[PBE0] ordered LiSe0.75S0.25 (P3m1, trigonal): theoretical minimum direct band gap = 2.035 eV
[DFT-r2SCAN] greenockite (cadmium monosulfide), shear strain of +1.5% between the [0001] and [1-100] directions: strain energy = 0.261 meV per atom, shear stress = 0.219 GPa
[DFT-PBEsol] Al4GaP3Se3 (Pmm2): volume per atom = 22 Å3/atom
[PET-OMat-S (machine-learned potential)] Ru2CaSrP2 (Imma, orthorhombic): E_f = -0.8 eV atom⁻¹
[DFT-HSE06] Au2SiS3 (Cc, monoclinic): conduction-band effective mass = 0.44 m_e
[DFT-PBEsol] Sn3Ca2O8 (C2/m, monoclinic), -2% uniaxial strain parallel to [010]: lowest ω_opt(Γ) (< 0 if imaginary) = 115.5 cm-1, mean clamped-ion dielectric constant = 3.741, isotropically averaged refractive index n(λ → ∞) = 1.934
[DFT-r2SCAN] ordered Zr0.5Ti1.5N (Amm2, orthorhombic): E_f = -1.4 eV atom⁻¹
[DFT-r2SCAN] Ag2Au2SnPbO4 (C2), +1% biaxial strain in the (001) plane, other dimensions held: static dielectric constant κ = 14
[DFT-PBEsol] MgInAlSe2S2 (C2): volume per atom = 25 Å3/atom
[DFT (LDA)] SnVHf (I4/mmm, tetragonal): density of states within about 0.4 eV of the Fermi energy = 0.723 states/eV per atom
[MACE-MPA-0 (machine-learned potential)] strontium monoaluminate (P21, monoclinic): E_f = -3.2 eV atom⁻¹; vs observed: formation enthalpy = -2338.9 kJ/mol, or -3.463 eV/atom (298 K)
[DFT-PBEsol] CoPdO2 delafossite, shear strain of +2.4% between the [11-20] and [0001] directions: room-temperature resistivity = 4 μΩ-cm; vs observed: unstrained CoPdO2 (R-3m): resistivity = 3.05 μΩ cm (in the basal plane, 295 K, ion-beam-patterned bars)
[AM05] Ga2ZnCuLa (I-4m2, tetragonal): volume per atom = 18 Å3/atom
[N12] GaRhF6 (R-3): mean clamped-ion dielectric constant = 3.087, isotropically averaged refractive index n(λ → ∞) = 1.757, birefringence Δn (ne − no) = 0.063
[DFT-PBEsol] Ga3BNAs3 (Amm2, orthorhombic) (remark: without LO-TO splitting): highest phonon wavenumber at q = 0 (without LO–TO splitting) = 671 cm-1
[BLYP] AuInSb2 (P3m1, trigonal), constrained to the InGaSb2 lattice: density of states within about 0.2 eV of the Fermi energy = 0.976 states/eV per atom, Fermi velocity averaged over the Fermi surface = 3.705 10⁵ m/s
[DFT-HSE06] AlIrO4 (I41md, tetragonal) (remark: without LO-TO splitting): highest phonon wavenumber at q = 0 (without LO–TO splitting) = 799 cm-1
[DFT (LDA)] Na2InGaS4 (I-42m): harmonic mean of the directional hole effective masses = 1.281 m_e, G_Hill = 8.18 GPa, Young's modulus (Voigt–Reuss–Hill average) = 23.18 GPa, elastic modulus C11 = 52.82 GPa, elastic modulus C12 = 49.01 GPa
[DFT (LDA)] VHfI6 (C2/m, monoclinic), +1.5% biaxial strain in (0001), no Poisson relaxation: highest spin magnetic moment among all atomic sites = 2.690 Bohr magnetons
[DFT-PBEsol] Zn2Ni (P-3m1, trigonal): density of states within about 0.2 eV of the Fermi energy = 0.606 states/eV per atom, Fermi velocity averaged over the Fermi surface = 4.850 10⁵ m/s
[LDA (VWN)] BeSiBiSb (Cc): theoretical band-gap energy = 0.3 eV
[DFT-r2SCAN] SnCuPd2 (I4/mmm, tetragonal): volume per atom = 15 Å3/atom
[LDA (VWN)] ZnCu6Au (P4/mmm, tetragonal): density of states within about 0.2 eV of the Fermi energy = 0.266 states/eV per atom
[MACE-MPA-0 (machine-learned potential)] SmIr2Sn2 (I4/mmm): elastic modulus C44 = 37.45 GPa, Voigt-Reuss-Hill Poisson ratio ν_VRH = 0.370, polycrystalline longitudinal elastic wave velocity vl = 3.744 km s⁻¹, vt (polycrystal) = 1.699 km s⁻¹, Debye temperature from elastic wave velocities = 205.0 K